Ga<sub>3</sub>In<sub>2</sub>PAs<sub>4</sub> (R3m) by SG4 → atomic volume 24 Å^3/atom
ScYN<sub>2</sub> (Pmmn), ε<sub>biax</sub> = +0.75% in the (001) plane by r²SCAN → lowest ω<sub>opt</sub>(Γ) (< 0 if imaginary) 102.1 cm-1
AgLaOSe (P4/nmm), +1% [001] uniaxial strain by r²SCAN → unit-cell parameter a 4.118 Å, c 9.515 Å, D<sub>calc</sub> 7.032 g cm⁻³, avg. NN distance r<sub>NN</sub> 2.585 Å, shortest O–X distance (X in the first shell) 2.391 Å, maximum distance from O to its first-shell neighbors 2.391 Å; vs observed: unstrained AgLaOSe (P4/nmm): a = 4.125, c = 9.3 Å
Mo<sub>5</sub>V<sub>3</sub> (P4/mmm), ε<sub>biax</sub> = -1.5% in the (001) plane by r²SCAN → relative change in the (001) interplanar spacing 1.073 %
Cs2Na2HgAs2 (R-3m) by DD-PBE0 → theoretical direct band gap 1.638 eV
CsHf2N3 (P-3m1) by r²SCAN (remark: without LO-TO splitting) → maximum zone-center phonon frequency (no LO-TO splitting) 631 cm-1
Zn<sub>2</sub>CaSSe<sub>2</sub> (I-4m2) by r²SCAN → hole eff. mass (directional harmonic avg.) 0.974 mₑ
Cu2ZnSiS2Te2 (C2), -0.75% biaxial strain in the (001) plane by r²SCAN → atomic volume 22 Å^3/atom
Zn<sub>2</sub>MgSrH<sub>7</sub>F (Amm2) by mBEEF (remark: doubtful: it includes the strain energy of another functional's geometry) → energy relative to the composition-weighted average of SrMgZn<sub>2</sub>F<sub>8</sub> and SrMgZn<sub>2</sub>H<sub>8</sub> in their Cmmm forms -13.23 meV/atom
Mg<sub>2</sub>SiO<sub>4</sub> (I-42d), at 3 GPa by GGA-PBEsol (remark: without LO-TO splitting) → maximum zone-center phonon frequency (no LO-TO splitting) 946 cm-1; vs observed: Mg2SiO4 (Fd-3m) at ambient pressure: highest zone-centre phonon = 834 cm⁻¹ (Raman)
Ta2HfMoP4 (P3m1) by PET-MAD-S 1.6 (machine-learned potential) → lowest ω<sub>opt</sub>(Γ) (< 0 if imaginary) 90.13 cm-1
Zr<sub>2</sub>TiBa<sub>3</sub>O<sub>9</sub> (P-3m1) by MACE-MPA-0 (machine-learned potential) → atomic volume 15 Å^3/atom
PtAgKF<sub>6</sub> (P312) by DD-PBE0 → theoretical energy gap 6.9 eV
Al<sub>3</sub>Pt<sub>2</sub>Pd (P4/mmm) by OFR2 → atomic volume 14 Å^3/atom
NiNb2O6 (C2/m) by CHGNet 0.3.0 (machine-learned potential) → Voigt–Reuss–Hill shear modulus 28.04 GPa, E<sub>VRH</sub> 76.17 GPa, ν (Hill average) 0.358, v<sub>L</sub> (polycrystal) 5.055 km/s, transverse wave speed c<sub>T</sub> in a polycrystalline solid 2.376 km/s, elastic-constant Debye temperature T<sub>D</sub> 341.7 K
Nb<sub>2</sub>Si<sub>3</sub>C<sub>5</sub> (P3m1) by GGA-PBEsol → atomic volume 12 Å^3/atom
MoW<sub>3</sub>C<sub>4</sub> (P-6m2) by HISS → electronic density of states near the Fermi level (within about 0.2 eV) 0.092 states/eV per atom
NbSi2 (Cmcm), +2.4% biaxial strain in the (001) plane, other dimensions held by GGA-PBEsol → theoretical energy gap 0.0 eV; vs observed: unstrained NbSi2 (phase not stated): band gap = 0 eV (metallic, no gap)
AgPd<sub>6</sub>Pt (Fm-3m) by GGA-PBEsol → lowest ω<sub>opt</sub>(Γ) (< 0 if imaginary) 94.29 cm-1, electron-phonon coupling parameter 0.284, electron mean free path (EMFP) at 300 K 7.524 nm
GaHf<sub>2</sub>O (R3m) by GGA-PBEsol → lowest ω<sub>opt</sub>(Γ) (< 0 if imaginary) 63.15 cm-1
SnSi7 (R3), +4.5% biaxial strain in the (0001) plane by MS2 → strain-induced change in total energy 39.00 meV/atom, mean in-plane normal stress in the tension-positive convention 6.746 GPa
Sb<sub>2</sub>Se<sub>2</sub>Te (C2/m) by SCAN+rVV10 → atomic volume 29 Å^3/atom; vs observed: Sb2Se2Te (R3m): volume = 28.79 Å³/atom (diffraction)
AlAgS<sub>2</sub> (P3m1) by HSE → unit-cell parameter a 3.519 Å, c 6.858 Å, D<sub>calc</sub> 4.492 g cm⁻³, avg. NN distance r<sub>NN</sub> 2.413 Å; vs observed: a = 3.5, c = 6.84 Å (diffraction); AlAgS2 (chalcopyrite, I-42d): density = 3.94 g/cm³
Co<sub>2</sub>Ca<sub>2</sub>BSi (Immm), ε<sub>biax</sub> = -3% in the (100) plane by r²SCAN → maximum distance from B to its first-shell neighbors 1.777 Å, relative change in the (100) interplanar spacing 2.693 %